Computed values

Compound, Space group, Case, measured, Method, Remark, Result
ScGe3S6H3, "R3m, no. 160", -, -, MACE-MPA-0 (machine-learned potential), without LO-TO splitting, top zone-centre optical mode 2474 cm^-1
Sn4C2AsSe, P-6m2, -, -, r²SCAN+rVV10, -, V/N 18.6 Å³ per atom
Sn2BiScSe2S3, "Cm, no. 8", -, -, HSE, -, E_onset (α = 10 μm⁻¹) 1.274 eV; power reflection coefficient at 589 nm 52.38 %; real refractive index (589 nm) 4.898; extinction coefficient at 589 nm 2.522; real refractive index (193 nm) 1.021; extinction coefficient at 193 nm 1.980
Ti4PtS10, "C2/m, no. 12", +3% (001) biaxial strain, -, MS0, -, calculated bandgap 0.55 eV
rubidium tetrafluoroaurate (RbAuF4), "P4/mmm, no. 123", -, RbAuF4 (I4/mcm): volume = 18.86 Å³/atom (diffraction), DFT-LDA, -, V/N 18.2 Å³ per atom
Au3Cu, "I4/mmm, no. 139", -, "Au3Cu (ordered L1_2, Pm-3m): band gap = 0 eV (metallic, no gap)", HSE, -, calculated bandgap 0.00 eV
GaVS4, Pnc2, -, -, DFT-LDA, -, V/N 16.8 Å³ per atom
neodymium cuprate (Nd2CuO4), "I4/mmm, no. 139", -, "ordered moment = 1.3 μB (for Nd, 0.4 K, neutron diffraction)", GGA-PBEsol, -, "near-Fermi-level density of states (DOS, window half-width ≈ 0.2 eV) 1.672 states/eV per atom; spin polarisation near the Fermi level 95.40 %; maximum site-projected spin moment 2.716 μ_B"
Mn3Al2Sn, Cmmm, -, -, GGA-PBEsol, -, formation energy from the elements -0.08 eV atom⁻¹
Sc3Au4, I4/mmm, -, -, HSE, -, "near-Fermi-level density of states (DOS, window half-width ≈ 0.2 eV) 0.546 states/eV per atom"
HgTlN3O6, "R3, no. 146", -, -, DD-RSH-CAM, -, calculated bandgap 4.32 eV
W2Re2S7Te, Pm, -, -, rVV10, -, "near-Fermi-level density of states (DOS, window half-width ≈ 0.4 eV) 0.486 states/eV per atom; modulus of rigidity (Hill average) 28.67 GPa; Hill-averaged Young's modulus 71.91 GPa; polycrystalline Poisson's ratio ν (Hill average) 0.254"